compound & symmetry & theory & remark & volume [Å³/atom] & expt. \\
\hline
Pt2NiCuAl4 & Amm2 & r2SCAN & - & 13.4 & - \\
rhombohedral PdNiSi4 & #166 & PBEsol & - & 14.5 & - \\
VO2(R) & - & PBE & - & 9.9 & volume = 9.77 Å³/atom (diffraction) \\
tetragonal MoNi & #123 & SevenNet-0 (machine-learned potential) & doubtful: it relaxed to a cell whose proportions differ from the given one's by over 8% & 13.3 & - \\
tetragonal WMnAs & #129 & PBE & - & 14.2 & - \\
cubic HfSn & #198 & PET-MAD-S 1.6 (machine-learned potential) & - & 22.3 & volume = 21.88 Å³/atom (diffraction) \\
BiSbS3 & C2/m & LDA & - & 23.2 & - \\
L10 NiPt & P4/mmm & SevenNet-l3i5 (machine-learned potential) & - & 13.4 & - \\
tetragonal CoRuSi4 & #123 & MACE-MPA-0 (machine-learned potential) & - & 13.9 & - \\
beta-Si3N4 & #176 & PET-OMat-S+D3(BJ) (machine-learned potential) & - & 10.4 & volume = 10.40 Å³/atom (295 K, diffraction) \\
trigonal Sc2Ge2S5 & #164 & rev-vdW-DF2 & - & 20.7 & - \\
CaF2 & Pnma & vdW-DF-C09 & - & 12.2 & CaF2 (Fm-3m): volume = 13.58 Å³/atom (diffraction) \\
cubic AgPb & #221 & rSCAN & - & 23.8 & - \\
CsRbCl2 & P4/mmm & PBEsol & - & 31.8 & - \\
orthorhombic Cs2Pd3S4 & #69 & PET-MAD-S 1.6 (machine-learned potential) & - & 26.8 & Cs2Pd3S4 (C2/m): volume = 25.94 Å³/atom (diffraction) \\
trigonal PdAuCuSn2 & #156 & PET-OMAD-S (machine-learned potential) & - & 18.6 & - \\